Simulation summary

crystal  symmetry  case  method  remark  result  experiment
B6AlSb7  Cm, no. 8  -  GGA-PBE  -  average volume per atom 20 Å^3/atom  -
SnSi3Ge4  P-43m  -1% biaxial strain in the (001) plane  MACE-MPA-0 (machine-learned potential)  -  strain energy 1.404 meV per atom; mean in-plane normal stress in the tension-positive convention -0.978 GPa  -
TiZrN2  P4/mmm  -  GGA-PBEsol  without LO-TO splitting  highest optical phonon frequency at Γ 582 1/cm  -
B2TaNbO8  I-4m2, no. 119  -1% strain applied along the [110] axis  MACE-MPA-0 (machine-learned potential)  -  strain energy 0.603 meV per atom; axial stress under uniaxial loading (tensile positive) -2.123 GPa  -
MoTiN2  P-6, no. 174  -1% strain applied along the [11-20] axis  GGA-PBE  doubtful  average DOS within approximately ±0.4 eV of the Fermi level 0.237 states/eV per atom  -
FeB-type titanium monosilicide  -  +2% strain applied along the [010] axis  PET-OMat-S (machine-learned potential)  -  average volume per atom 15 Å^3/atom  -
HfSiO4 (hafnium orthosilicate)  F-43m, no. 216  ε_biax = +2% in the (111) plane  HSE06@PBE  -  calculated min. direct gap 6.296 eV  -
ZnSiN2 (zinc silicon nitride)  R3m, no. 160  -  PBE+D3(BJ)  -  incompressibility 176 GPa  -
Ge3SiO8  Cmmm, no. 65  ε_biax = +2% in the (001) plane  GGA-PBEsol  -  lattice parameter along the a axis 6.286 Å; cell length b 6.309 Å; lattice constant c 5.614 Å; calculated density 5.578 g/cm³; avg. NN distance rNN 1.836 Å; shortest Ge–neighbor distance in the first coordination shell 1.869 Å  -
Hf2MoTiO8  P-42m  -  GGA-PBEsol  doubtful  magnetic moment per atom 0.2 μ_B/atom  -
CrTaC2  R-3m, no. 166  constrained to the TaWC2 lattice  GGA-PBE  -  magnetic moment per atom 0.5 μ_B/atom  -
TiRu2IrO8  P2/m  +0.8% uniaxial strain along [100]  GGA-PBE  -  average volume per atom 11 Å^3/atom  -
tetragonal AIS  -  under biaxial strain of -3% in the (110) plane, other dimensions fixed  r2SCAN+rVV10  -  hole conductivity effective mass (directional harmonic mean) 0.347 mₑ  -
Ge3N4 (germanium(IV) nitride)  P31c, no. 159  ε_biax = +1.5% in the (0001) plane  LDA  -  lattice parameter along the a axis 8.324 Å; lattice constant c 5.872 Å; calculated density 5.163 g/cm³; avg. NN distance rNN 1.839 Å; shortest Ge–neighbor distance in the first coordination shell 1.831 Å; maximum first-shell Ge–neighbour separation r_max 1.857 Å  unstrained Ge3N4 (P31c): a = 8.202, c = 5.941 Å (powder); unstrained Ge3N4 (α, P31c): density 5.25 g/cm³
Nb3Ta  Pm-3n, no. 223  constrained to the TaMo3 lattice  GGA-PBEsol  -  lowest Γ-point phonon frequency excluding acoustic modes (imaginary reported as negative) 87.12 1/cm  -
GaAuTe2  P3m1, no. 156  ε_biax = +2% in the (0001) plane  optB88-vdW  doubtful  average Fermi velocity 3.585 10⁵ m/s  -
In2GaAlS5O  Cm  -  r²SCAN  doubtful: it includes the strain energy of another functional's geometry  formation enthalpy -1.0 eV atom⁻¹  -
In3AlSb4  Cm, no. 8  -  r²SCAN  doubtful  formation enthalpy -0.2 eV atom⁻¹  -
SnSSe  Imma, no. 74  -  GGA-PBEsol  doubtful: it includes the strain energy of another functional's geometry  formation enthalpy -0.4 eV atom⁻¹  -
InPd  Pm-3m, no. 221  at 3 GPa  GGA-PBEsol  -  average DOS within approximately ±0.2 eV of the Fermi level 0.333 states/eV per atom; average Fermi velocity 10.34 10⁵ m/s; Tm 1496 K  InPd (CsCl type, Pm-3m) at ambient pressure: melting point 1285 °C, or 1558 K
ZnTiO3  Imma  -  GGA-PBEsol  doubtful  electron band mass 0.83 mₑ  -
hexagonal-diamond Ge  P63/mmc  started as lonsdaleite  GGA-PBE  -  c44 35.18 GPa; structural energy difference relative to the P63/mmc form 6.17 meV per atom; ν_VRH 0.210; calculated Vickers hardness (empirical relation) 6.547 GPa; longitudinal wave velocity of the polycrystalline aggregate 4.844 km s⁻¹; S-wave velocity of the polycrystalline material 2.935 km s⁻¹  Ge (Fd-3m): Poisson's ratio 0.28, microindentation hardness 800 kgf/mm², or 7.85 GPa (single crystal), longitudinal speed of sound 5400 m/s (low frequency); Ge (cubic, Fd-3m): transverse speed of sound 3.207 km/s (0 K)
AlGa  Pm-3m, no. 221  -  PET-OMAD-S (machine-learned potential)  -  formation enthalpy 0.1 eV atom⁻¹  -
Pt3V2SSe9  P3m1, no. 156  [0001], [1-100] shear strain component = +1.5%  PBE+D3(BJ)  -  average DOS within approximately ±0.4 eV of the Fermi level 0.476 states/eV per atom; spin polarization near the Fermi level 63.73 %; highest spin moment of any atom 1.454 μ_B; strain energy 0.360 meV per atom; shear stress τ 0.382 GPa  -
4H-silicon carbide  P6_3mc, no. 186  ε_biax = -1.5% in the (0001) plane  LDA  -  average volume per atom 10 Å^3/atom  unstrained SiC (R3m): volume 10.33 Å³/atom (diffraction)
Mo3WS3Te5  Pm, no. 6  at 1 GPa  GLLB-SC  -  calculated min. direct gap 1.291 eV  -
VSTe  -  sheet  GGA-PBE  -  magnetic moment per atom 0.3 μ_B/atom  -
WSSe  -  sheet, -1% biaxial strain in its plane  GGA-PBE  doubtful  conduction band minimum below the vacuum level 4.0 eV  -
AgYOTe  P3m1, no. 156  -  GGA-PBEsol  -  formation enthalpy -1.4 eV atom⁻¹  -
CaB2I8  P-3m1, no. 164  -  vdW-DF  -  calculated E_gap 1.3 eV  -
ZrSSe  -  sheet  HSE06@PBE  -  calculated E_gap 1.5 eV  -
Ga4FeCoO8  F-43m, no. 216  at 9 GPa  LDA  -  highest spin moment of any atom 3.503 μ_B  -